Computed values

## AlBNP in P-6m2
PET-OMAD-S+D3(BJ) (machine-learned potential) results
formation energy: -0.4 eV/atom

## WMo2Pt6 in C2/m
LDA results
remark: doubtful: it includes the strain energy of another functional's geometry
formation energy: -0.4 eV/atom

## VNbC2 in P4/mmm
PBEsol results
formation energy: -0.5 eV/atom

## In2Ga2P3Sb in Amm2
LAK results
remark: doubtful: it includes the strain energy of another functional's geometry
formation energy: -0.4 eV/atom

## Cd3Se4 in C2/m
WC results
remark: doubtful: it includes the strain energy of another functional's geometry
formation energy: -0.4 eV/atom

## CuInSn in Cm
SevenNet-l3i5 (machine-learned potential) results
remark: doubtful
formation energy: 0.1 eV/atom

## Ag3Cu3In2 in Pmm2
PET-OMat-S (machine-learned potential) results
formation energy: 0.0 eV/atom

## orthorhombic PtSi in Pnma
PBE results
remark: doubtful: it includes the strain energy of another functional's geometry
formation energy: -0.7 eV/atom
expt.: formation enthalpy = -120 kJ/mol (298.15 K)

## Sr3Mn10O17 in R-3m
PBE+U results
formation energy: -2.2 eV/atom

## HfZrN2 in R3m
PBE results
remark: doubtful: it includes the strain energy of another functional's geometry
formation energy: -1.4 eV/atom

## Zn3InAlO6 in R3m
LDA results
formation energy: -2.1 eV/atom

## GeHfO4 in Cmmm
r2SCAN results
formation energy: -2.8 eV/atom